Calculated properties

compound; space group; system; functional; remark; result; lab value
AuSrP; P6_3/mmc; -; HSE06; -; calculated energy band gap 0.00 eV; -
PbCl2; P-62m; -; r2SCAN+rVV10; -; cell volume per atom 25.0 Å³ per atom; PbCl2 (Pnma): volume 25.91 Å³/atom (diffraction)
RhPtAg2Cd4; P4/mmm; -; r2SCAN+rVV10; -; "shear modulus of elasticity 31 GPa; modulus of elasticity 85 GPa"; -
AgTlSe; Pnma; -; r2SCAN; -; ΔE_f -0.31 eV per atom; formation enthalpy -74.3 kJ/mol (298 K, EMF)
AgCsS; Cmcm; -; optB86b-vdW; -; magnetic moment 0.00 Bohr magnetons per atom; -
scheelite ZrGeO4; -; -; PBE; -; magnetic moment 0.00 Bohr magnetons per atom; -
SiO2N; Cmc21; -; r2SCAN; -; magnetic moment 0.00 Bohr magnetons per atom; -
CoMnO5P; C2/c; -; r2SCAN; -; cell volume per atom 11.0 Å³ per atom; -
Na2GeO3; Cmc21; -; r2SCAN; -; calculated min. direct gap 4.06 eV; -
BaLi2GeS4; I-42m; -; HSE06; -; calculated min. direct gap 3.25 eV; band gap 3.66 eV (powder)
Si3As4S12; P23; -; r2SCAN; -; ΔE_f 0.09 eV per atom; -
CrK2S2; Ibam; -; PBE; -; "density 2.41 g cm⁻³; energy above the convex hull of competing phases 72 meV/atom; E_coh per atom 3.28 eV per atom"; -
Cu2Pb2OF6; P1; -; r2SCAN; -; magnetic moment 0.09 Bohr magnetons per atom; -
Sn3Ba5; I4/mcm; -; r2SCAN; -; "density 4.90 g cm⁻³; energy above the convex hull of competing phases 16 meV/atom; E_coh per atom 3.27 eV per atom; total density of states (TDOS) at E_F 0.21 per eV per atom"; -
CdAl2Te4; I-42m; -; HSE06; -; calculated energy band gap 2.14 eV; -
Ga3VZr2; P6_3/mmc; -; r2SCAN; -; ΔE_f -0.56 eV per atom; -
MoO4H3; P1; -; r2SCAN+U+rVV10; -; "maximum on-site magnetic moment 0.44 μB; magnetisation μ_0M 0.15 T; ferromagnetic stabilization energy relative to the lowest competing magnetic order 1 meV per magnetic atom"; -
Heusler PbPd2Tm; -; -; PBE; -; cell volume per atom 20.1 Å³ per atom; -
KCr2F6; I212121; -; r2SCAN+U; -; magnetic moment 0.00 Bohr magnetons per atom; -
Y2ZnPbBi; R3m; -; r2SCAN; -; ΔE_f -0.70 eV per atom; -
CdTcI2Cl4; P-1; -; HSE06+D3; -; "maximum on-site magnetic moment 2.02 μB; magnetisation μ_0M 0.00 T"; -
AlMgCsCl6; P312; -; r2SCAN+rVV10; -; cell volume per atom 29.3 Å³ per atom; -
MnTlCl4; P-1; -; r2SCAN; -; "density 4.12 g cm⁻³; energy above the convex hull of competing phases 4 meV/atom; E_coh per atom 3.06 eV per atom"; -
SnSr3Se4; Cmc2_1; -; r2SCAN+rVV10; -; cell volume per atom 30.1 Å³ per atom; -
rhombohedral YOF; R-3m; -; an optimally tuned hybrid with spin-orbit coupling; -; calculated energy band gap 7.85 eV; band gap 7.2 eV (powder)
Ho2S3; R-3c; -; HSE06; 4f levels left out; calculated min. direct gap 3.67 eV; Ho2S3 (monoclinic, P21/m): band gap 2.58 eV
Na2CdGeO4; I-4; -; HSE06; -; calculated min. direct gap 3.99 eV; -
CsTlCd2Br6; Fm-3m; -; HSEsol; -; cell volume per atom 32.1 Å³ per atom; -
RhAgF6; P-1; -; r2SCAN+rVV10; -; calculated energy band gap 0.11 eV; -
Al4Ba3O9; C2; temperature: 1200; PET-MAD corrected by r2SCAN, by heating in classical dynamics; -; transition temperature T_tr for the first symmetry change of the mean structure (MD, DFT-corrected interatomic potential) 262 K; -
HfVW; P3m1; -; PBE; -; magnetic moment 0.00 Bohr magnetons per atom; -
CrSCl; I4_1md; -; r2SCAN+rVV10; -; ΔE_f -1.28 eV per atom; -